DFT results

PbCdS₂O₆ (#6), using the PbCdSe₂O₆ cell parameters; PBE0@PBE; computed electronic band gap 4.40 eV
CrOBr, 2D slab, strained -1.5% along both in-plane axes; PBE; total magnetic moment per atom 1.00 μ_B/atom
SnSi2C3 (P3m1), -3% biaxial strain in the (0001) plane; PET-OMAD-S (machine-learned potential); lowest Γ-point phonon frequency excluding acoustic modes (imaginary reported as negative) 133.5 cm⁻¹
CoGe (#166), +0.5% isotropic strain within the (112̄0) plane; rev-vdW-DF2; total magnetic moment per atom 0.11 μ_B/atom
InBAs₂ (#115), +3% isotropic strain within the (001) plane; PBE; electronic density of states near the Fermi level (within about 0.2 eV) 0.049 states/eV per atom; total energy per atom referenced to zero strain 13.53 meV/atom; half-trace of the in-plane stress tensor (compression negative) 3.337 GPa
NaY₂CuS₄ (#63), [001] axis strained uniaxially by -0.75%; MACE-MPA-0+D3(BJ) (machine-learned potential); mean atomic volume 20.8 Å³ per atom
BN (#42), -1.5% isotropic strain within the (010) plane; rev-vdW-DF2; cell parameter a 2.475 Å; lattice parameter b 6.548 Å; cell length c 4.279 Å; calculated density 2.377 g/cm^3; ⟨dNN⟩ 1.427 Å; minimum first-shell distance around N 1.427 Å [experiment: unstrained BN (cubic, F-43m): density 3.5 g/cm³ (298 K)]
Ru₆GeAs (#166); revPBE; electronic density of states near the Fermi level (within about 0.2 eV) 1.164 states/eV per atom
NaNbCl₆, 2D slab, strained -1.5% along both in-plane axes; HSE06@PBE; computed electronic band gap 3.98 eV
Ru₂Si (#62), using the Co₂Si cell parameters; PBE; electronic density of states near the Fermi level (within about 0.4 eV) 0.556 states/eV per atom
ordered PbSe₀.₅Te₀.₅ (#156); revPBE; computed minimum direct band gap 1.176 eV [experiment: PbSe0.5Te0.5 (alloy, Fm-3m): band gap 0.3 eV (300 K, optical gap)]
Ca₂SnO₄ (#55), [001] axis strained uniaxially by -1%; PET-MAD-S 1.6+D3(BJ) (machine-learned potential); lowest Γ-point phonon frequency excluding acoustic modes (imaginary reported as negative) 106.4 cm⁻¹